HfO₂PbS in P4/mmm, #123 by DFT-PBE -> volume 17.7 Å³ per atom
CdLiP in F4̄3m, #216, fixed LiZnP cell by revPBE -> hole mass (harmonic mean over directions) 0.210 m_e
6H-silicon carbide, initial symmetry P63mc, configuration 2 by DFT-PBE -> computed smallest direct gap 3.125 eV; vs experiment: SiC (cubic, F-43m): smallest direct gap = 6.0 eV (300 K)
CNTi₃ in R3̄, #148 by PET-OMat-S (machine-learned potential) (remark: without LO-TO splitting) -> highest zone-center phonon 632 cm⁻¹
Fe3Co4Pt in I4/mmm by DFT (LDA) -> volume 11.1 Å³ per atom
As₂BaHg₂ in I4/mmm, #139, uniaxially strained by +1.2% along [110] by DFT-PBEsol -> lattice constant a 4.566 Å, lattice constant c 12.26 Å, density 8.944 g/cm³, mean distance to the nearest neighbour 2.897 Å, shortest distance from Hg to its first shell of neighbours 2.876 Å, longest distance from Hg to its first shell of neighbours 3.250 Å
AsCNb₂ MAX phase in P6₃/mmc, #194, biaxial ε_∥ = -1.5%, (0001) plane by DFT-PBEsol -> density of states within about 0.2 eV of the Fermi level 0.379 states/eV per atom, energy relative to the unstrained cell 5.943 meV/atom, mean in-plane stress, positive in tension -4.162 GPa
ordered Mg₀.₅Zn₀.₅O in P3m1, #156 by DFT (LDA) -> hole mass (harmonic mean over directions) 0.901 m_e
CuRbTe in P4/nmm, #129, biaxial ε_∥ = -0.5%, (001) plane by DFT-PBE -> strain normal to the (001) plane 0.539 %
MgGe2ZrO5 in P3m1, +1.5% biaxial strain in the (0001) plane by optB88-vdW -> hole mass (harmonic mean over directions) 4.073 m_e
CoFe₂Pd₅ in P4/mmm, #123, biaxial ε_∥ = -1.5%, (100) plane by PET-OMat-S (machine-learned potential) -> volume 13.8 Å³ per atom
ordered Ge₁.₅Si₁.₅C in Pmm2, #25, biaxial ε_∥ = +1.2%, (001) plane by DFT-PBEsol -> volume 15.8 Å³ per atom
L11 CuPt, P = 3 GPa by PET-OMAD-S (machine-learned potential) -> volume 13.2 Å³ per atom
tungsten disulfide in P6₃/mmc, #194, uniaxially strained by +1% along [112̄0] by GFN1-xTB (tight binding) -> energy relative to the unstrained cell 1.005 meV/atom, uniaxial stress, positive in tension 1.872 GPa
Ba₂O₆TiZr in P4/mmm, #123, uniaxially strained by -0.8% along [110] by DFT-r2SCAN -> volume 13.8 Å³ per atom
1T-TiSe2 in P-3m1, +1% biaxial strain in the (0001) plane by vdW-DF-cx -> computed band gap 0.00 eV; vs experiment: unstrained TiSe2 (1T, normal (undistorted) phase, P-3m1): band gap = 0.08 eV (single crystal, ARPES)